We ran HSEsol on M-type yttrium orthotantalate(110) surface (film thickness 4.7 Å) and found that its calculated minimum direct band gap is 5.858 eV. As measured, bulk YTaO4 (C2/c) has an optical gap of 5.0 eV (single crystal, absorption edge from Tauc plots of polarized transmittance). We ran LDA on MgCd$_{2}$Se$_{3}$(10$\bar{1}$0) surface (P$\bar{3}$m1) (film thickness 3.4 Å) and found that its calculated minimum direct band gap is 0.751 eV. We ran r²SCAN+D3(BJ) on La$_{3}$NOS$_{2}$(100) surface (C2/m) (film thickness 7.8 Å) and found that its calculated minimum direct band gap is 1.557 eV. When a two-dimensional crystal of ZrTeS$_{4}$ (C2/m) (2-layer stack) is calculated with rVV10, the calculated minimum direct band gap is 1.105 eV. We ran HSE12s on Na$_{2}$Li$_{2}$SrP$_{2}$(11$\bar{2}$0) surface (R$\bar{3}$m) (film thickness 6.6 Å) and found that its calculated minimum direct band gap is 1.210 eV. We ran HSE06 on CdZn$_{2}$Te$_{3}$ (Imm2) and found that its calculated minimum direct band gap is 1.851 eV. When SrLaAgSe$_{3}$(100) surface (P2$_{1}$/m) (film thickness 22.9 Å) is calculated with HSE06, the calculated minimum direct band gap is 1.971 eV. When the (100) surface of NaLiSeO4 (I-4) (7.9 Å film) is calculated with HSEsol, the calculated minimum direct band gap is 5.922 eV. When the (311) surface of ceria (CeO2) (Fm-3m) (9.8 Å film) is calculated with r2SCAN, the calculated minimum direct band gap is 2.163 eV. Measurements on bulk CeO2 (fluorite, Fm-3m) find a smallest direct gap of 3.37 eV (powder, diffuse reflectance). We ran HLE17 on AgBaBiS₃(100) surface (P2₁/m) (8.2 Å slab) and found that its calculated minimum direct band gap is 0.641 eV. We ran PBEsol on Ba$_{2}$N$_{2}$At(010) surface (C2/c) (film thickness 8.8 Å) and found that its calculated minimum direct band gap is 0.273 eV. When a two-dimensional crystal of Pd$_{2}$GeO$_{6}$ (C2/m) (1L) is calculated with HSEsol, the calculated minimum direct band gap is 3.498 eV and the hole conductivity effective mass (directional harmonic mean) is 5.271 m_0. We ran HSE12s on the (100) surface of RbLiCl2 (P4/nmm) (4.7 Å film) and found that its calculated minimum direct band gap is 6.326 eV. We ran r2SCAN on GaSF (Pnnm) and found that its calculated minimum direct band gap is 3.781 eV. When the (100) surface of Cs2GeI4 (I4/mmm) (5.8 Å film) is calculated with HSEsol, the calculated minimum direct band gap is 2.180 eV. We ran r2SCAN on ordered In$_{0.2}$Ga$_{0.8}$As$_{0.6}$Sb$_{0.4}$(11$\bar{2}$0) surface (R3m) (film thickness 4.2 Å) and found that its calculated minimum direct band gap is 1.825 eV.